Calculated properties

formula	space group	measured	method	average volume per atom [A^3/atom]
CuNbN2	R-3m	-	r²SCAN	12.4
SrGa<sub>2</sub>ThO<sub>6</sub>	#146	-	r²SCAN	11.7
Ti<sub>2</sub>Hg<sub>2</sub>C	#164	-	PBEsol	15.7
MoRuBe<sub>2</sub>	#225	-	PBE	11.4
Li<sub>2</sub>CuBr<sub>2</sub>Cl	#36	-	r2SCAN+rVV10	22.2
LiMgAu2	Fm-3m	-	r²SCAN	16.3
chalcopyrite BeSnAs<sub>2</sub>	-	-	r²SCAN	22.2
Li<sub>2</sub>Mg<sub>2</sub>TeO<sub>6</sub>	#12	-	r²SCAN	10.4
Sc<sub>3</sub>AuBe<sub>3</sub>Si<sub>2</sub>	#189	-	r²SCAN	15.1
Na<sub>2</sub>HgI<sub>4</sub>	#121	-	r2SCAN+rVV10	40.1
BaAl<sub>3</sub>Si	#107	-	r²SCAN	22.5
Sr<sub>5</sub>Ga<sub>5</sub>Si<sub>3</sub>H<sub>2</sub>	#160	-	PBEsol	22.3
Si<sub>2</sub>OBr<sub>2</sub>	#12	-	r2SCAN+D4	26.9
CdGaCl<sub>5</sub>	#82	-	r2SCAN+rVV10	24.5
Ag<sub>2</sub>InS<sub>2</sub>I	#36	-	r2SCAN+rVV10	26.1
α-Mg<sub>3</sub>Sb<sub>2</sub>	-	volume = 26.18 Å³/atom (diffraction)	r2SCAN+rVV10	25.9
CsMg<sub>2</sub>Bi<sub>2</sub>	#139	-	r²SCAN	34.8
PrRh2IrB2	#65	-	r2SCAN+rVV10	13.5
HfTiO4	Pnc2	-	r²SCAN	11.3
CaLaPd	Pnma	-	r²SCAN	28.7
La<sub>2</sub>Ni<sub>2</sub>I	#63	-	r2SCAN+rVV10	25.8
Sn<sub>2</sub>(BO<sub>3</sub>)F	#150	-	r2SCAN+rVV10	13.5
CaGeS<sub>2</sub>	#11	-	r²SCAN	26.3
Pt5Al2B	Cmmm	-	PBE	14.1
RbNaGe2I6	P21	-	r²SCAN	38.1
gamma-P<sub>3</sub>N<sub>5</sub>	-	volume = 9.25 Å³/atom (diffraction)	HSE06	9.4
DyWB<sub>4</sub>	#55	-	r²SCAN	10.6
TiRh<sub>5</sub>Ir<sub>4</sub>	#12	-	r²SCAN	14.0
BiIrTe	#146	-	rev-vdW-DF2	23.8
Be(OH)2	P212121	volume = 7.38 Å³/atom (diffraction)	r²SCAN	7.3
Pb<sub>2</sub>TiGeO<sub>6</sub>	#107	-	HSE06	13.2
SrIrSn<sub>2</sub>	#63	-	r²SCAN	24.4